MnTe (manganese telluride) (space group Fm-3m, no. 225) / SevenNet-l3i5 (machine-learned potential) (remark: not the ground state; without LO-TO splitting) / highest zone-center phonon: 131 cm⁻¹; vs lab value: MnTe (F-43m): highest zone-centre phonon 190 cm⁻¹ (film, 17 K, Raman scattering)
ordered Cd0.5Zn0.5Se (space group R3m, no. 160) / r²SCAN / computed smallest direct gap: 1.089 eV; vs lab value: Cd0.5Zn0.5Se (alloy, F-43m): band gap 2.1 eV (experimental value quoted from Adachi's 2009 compilation)